Calculated properties

compound; space group; case; expt.; method; volume [Å³/atom]
BaSr₃Ti₄O₁₂; P4/mmm, #123; -; -; r2SCAN+U; 12.2
dirubidium trimolybdate (Rb₂Mo₃O₁₀); C2/c, #15; -; -; r2SCAN; 17.6
Pt₇Au; Fm3̄m, #225; -; -; r2SCAN; 15.6
NbRh₄In₃; Im3̄m, #229; -; -; r2SCAN; 16.3
Sc2HfN2; R-3m; no spin; -; r2SCAN; 14.2
ScZr₂Ga₂; P4/mbm, #127; -; -; r2SCAN; 20.0
Pt₃GeC₃₂S₁₆F₄₈; P1̄, #2; -; -; r2SCAN+D4; 14.4
SrSn₃Se₄; Cmmm, #65; -; -; r2SCAN+rVV10; 28.1
LuYO₃; Pnma, #62; -; -; r2SCAN+rVV10; 13.3
Ga₆S₇; P2₁/m, #11; -; -; r2SCAN+rVV10; 18.8
La23AgAl72; P-6m2; -; -; r2SCAN; 22.3
KCuZrS₃; Cmcm, #63; -; -; r2SCAN; 21.6
LiSr₂Ga₇; C222, #21; -; -; r2SCAN; 20.7
Hf2Zr2O; P-3m1; -; -; r2SCAN+rVV10; 18.6
Pd₄₈BeP₁₅; Cm, #8; -; -; r2SCAN; 14.6
ScGa(BO₃)₂; R3̄, #148; -; -; HSE06; 9.3
LuCuS2; P3m1; -; LuCuS2 (Pnma): volume = 20.06 Å³/atom (diffraction); HSE06; 19.9
wurtzite indium mononitride; P6₃mc, #186; spin-paired calculation; InN (P63mc): volume = 15.39 Å³/atom (diffraction); r2SCAN; 15.6
Fe₃Pd; Fm3̄m, #225; -; Fe3Pd (Pm-3m): volume = 13.91 Å³/atom (diffraction); r2SCAN; 12.9
Be₂Ge₂AsP₃; C2, #5; -; -; r2SCAN+rVV10; 17.9
Cd₂ZnSe₂S; Cmc2₁, #36; -; -; r2SCAN; 25.4
Pt₁₅B₁₆As; Cm, #8; -; -; r2SCAN; 11.9
rock-salt thorium(IV) carbide; -; -; -; r2SCAN; 19.3
Ca₂MgBi₂; Cmc2₁, #36; -; -; r2SCAN+rVV10; 31.0